First-principles data

- Mg2CdPI2Cl in P4/mmm, neutral Cl vacancy, 28-atom cell, from the pure elements: DFT (PBE) ΔE<sub>f</sub> 2.49 eV
- AlFeCo<sub>2</sub> in P4/mmm, #123: DFT (PBEsol) a-axis lattice constant 3.955 Å, unit cell dimension c 2.870 Å
- antimony selenide (Sb<sub>2</sub>Se<sub>3</sub>) in Pnma, #62, neutral selenium-on-antimony antisite defect (Se<sub>Sb</sub>) (6-fold site), 40-site supercell, μ_Se at the Se-rich limit: PBE+D3(BJ) ΔE<sub>f</sub> 0.79 eV
- Sn<sub>2</sub>PbSi in Pmm2, #25, indium on the lead site (In<sub>Pb</sub>), 25% In doping: PBE+D3(BJ) mean density of states in a window of roughly ±0.4 eV centred on E<sub>F</sub> 0.199 states/eV per atom
- WRh3 in P63/mmc, (0001) surface, 8.7 Å film: BLYP mean density of states in a window of roughly ±0.2 eV centred on E<sub>F</sub> 1.125 states/eV per atom
- Ca<sub>3</sub>ZnF<sub>8</sub> in Pm-3m, #221: DFT (PBEsol) harmonic average of the effective mass of holes over crystal directions 2.919 m_e, highest Γ-point phonon frequency of the simulation cell 410.3 cm^-1
- WSSe in P-3m1, #164, sheet, number of layers: 4: PBE+D3(BJ) mean nearest-neighbour distance 2.454 Å, thickness d from the bottommost to the topmost atom 22.07 Å, mean layer spacing 6.289 Å
- wurtzite AlP in P63mc, (11-20) surface, 9.7 Å film: r2SCAN+D3(BJ) E<sub>vac</sub> − E<sub>VBM</sub> 6.07 eV
- InGaS2 in R3m: PBE+D3(BJ) harmonic average of the effective mass of holes over crystal directions 0.296 m_e
- ordered Zr<sub>0.5</sub>Ti<sub>0.5</sub>Si<sub>2</sub> in P2/c, #13, (001)-oriented surface, thickness t = 4.3 Å: r2SCAN meta-GGA electron work function 3.64 eV
- MnAu2 in I4/mmm, (110) surface, 9.4 Å film: DFT (PBEsol) mean density of states in a window of roughly ±0.2 eV centred on E<sub>F</sub> 0.494 states/eV per atom, near-E<sub>F</sub> spin polarization -31.63 %, highest spin magnetic moment among all atomic sites 3.877 μB
- CsRbTi<sub>4</sub>C<sub>2</sub>P<sub>2</sub> in I4mm, #107: DFT (PBE) E<sub>mix</sub> (ref. RbTi<sub>2</sub>CP and CsTi<sub>2</sub>CP, both P4mm) 3.523 meV per atom
- corundum-type indium sulfide, (0001)-oriented surface, thickness t = 11.7 Å: HSE06+D3(BJ) computed lowest direct bandgap 1.723 eV [experiment: bulk In2S3 (β, I41/amd): smallest direct gap = 2.0 eV (300 K, optical)]
- TiHfCN in I-4m2, #119, molybdenum on the titanium site (Mo<sub>Ti</sub>), 1 in every 8 substituted: PET-OMAD-S (machine-learned potential) substitutional energy 2.42 eV
- 3R-copper scandium oxide, neutral hydrogen in an interstitial position (H<sub>i</sub>), 28-atom simulation cell, with respect to the elemental phases: revTPSS (remark: doubtful: it includes the strain energy of another functional's geometry) ΔE<sub>f</sub> 0.90 eV
- MgZn3S4 in P3m1, (11-20) surface, 7.7 Å film: HSE06@PBE electron affinity χ 3.04 eV
- CaMn2Si4O12 in C2: r2SCAN meta-GGA a-axis lattice constant 9.492 Å, unit-cell edge length b 8.637 Å, unit cell dimension c 5.353 Å
- gadolinium scandate (GdScO<sub>3</sub>) in Pnma, #62, (100)-oriented surface, thickness t = 8.7 Å: MACE-MPA-0 (machine-learned potential) E<sub>surf</sub> 1.22 J/m2
- WTiO4 in Cmmm: DFT (PBEsol) computed band gap E<sub>g</sub> 0.00 eV
- HfTa<sub>2</sub>C<sub>3</sub> in P-3m1, #164, (10-10)-oriented surface, thickness t = 8.3 Å: DFT (PBEsol) mean density of states in a window of roughly ±0.2 eV centred on E<sub>F</sub> 0.356 states/eV per atom
- rock-salt SnTe in Fm-3m, (001) surface, 12.6 Å film: DFT (PBE) (remark: doubtful: it includes the strain energy of another functional's geometry) E<sub>surf</sub> 0.13 J/m2
- anatase-type zirconia in I4<sub>1</sub>/amd, #141: DFT-LDA computed lowest direct bandgap 3.941 eV [experiment: ZrO2 (monoclinic, P21/c): smallest direct gap = 5.3 eV (electron energy loss spectroscopy)]
- In<sub>3</sub>P<sub>2</sub>Sb in I-4m2, #119: DFT (PBEsol) atomic volume 28.3 A^3/atom
- CuAl3 in P4/mmm, (110) surface, 5.9 Å film: EAM (force field) E<sub>surf</sub> 1.13 J/m2